{"compound": "LaNi3ZnAl", "space_group": "P2/m", "method": "r²SCAN+SOC", "volume [Å³/atom]": 15.5}
{"compound": "MgZnO2", "space_group": "P3m1", "method": "vdW-DF-cx", "volume [Å³/atom]": 12.1}
{"compound": "InZnRh2", "space_group": "P4/mmm, No. 123", "method": "SCAN+rVV10", "volume [Å³/atom]": 14.6}
{"compound": "ordered BeS0.5Se0.5", "space_group": "P-4m2, No. 115", "method": "AM05", "volume [Å³/atom]": 15.6}
{"compound": "vacancy-ordered double perovskite Rb2WCl6", "space_group": "Fm-3m", "method": "DFT (r2SCAN)", "volume [Å³/atom]": 27.5, "expt.": "volume = 27.42 Å³/atom (293 K, diffraction)"}
{"compound": "GaLa3", "space_group": "I4/mmm, No. 139", "method": "PET-OMAD-S (machine-learned potential)", "volume [Å³/atom]": 28.2}
{"compound": "KCs2SbF6", "space_group": "Fm-3m, No. 225", "method": "DFT (r2SCAN)", "volume [Å³/atom]": 21.2}
{"compound": "InBN2", "space_group": "P-4m2, No. 115", "method": "DFT (r2SCAN)", "volume [Å³/atom]": 10.0}
{"compound": "Ca4SnP", "space_group": "P4/mmm", "method": "MACE-MPA-0 (machine-learned potential)", "volume [Å³/atom]": 31.2}
{"compound": "ordered Mg0.4Hg0.2Zn0.4Se", "space_group": "I-4m2, No. 119", "system": "at 1 GPa", "method": "LDA+U", "volume [Å³/atom]": 23.8}
{"compound": "BiKSe2", "space_group": "R3m, No. 160", "method": "DFT (LDA)", "volume [Å³/atom]": 28.7, "expt.": "BiKSe2 (R-3m): volume = 30.22 Å³/atom (298 K, diffraction)"}
{"compound": "Y3Fe2Cd", "space_group": "P4/mmm", "method": "DFT (r2SCAN)", "remark": "doubtful: it relaxed to a cell whose proportions differ from the given one's by over 8%", "volume [Å³/atom]": 22.9}
{"compound": "FeB-type titanium monosilicide", "system": "under biaxial strain of +0.5% in the (001) plane", "method": "r²SCAN+D3(BJ)", "volume [Å³/atom]": 14.6}
{"compound": "Ga2NAs", "space_group": "R3m, No. 160", "system": "at 6 GPa", "method": "PET-OMAD-S (machine-learned potential)", "volume [Å³/atom]": 15.7}
{"compound": "Ga2O3", "space_group": "Ia-3", "system": "at 1.5 GPa", "method": "DFT-PBEsol", "volume [Å³/atom]": 9.9, "expt.": "Ga2O3 (C2/m) at ambient pressure: volume = 10.44 Å³/atom (273 K, diffraction)"}
{"compound": "CaPtGa6", "space_group": "P4/mmm", "method": "MACE-MPA-0 (machine-learned potential)", "volume [Å³/atom]": 19.7}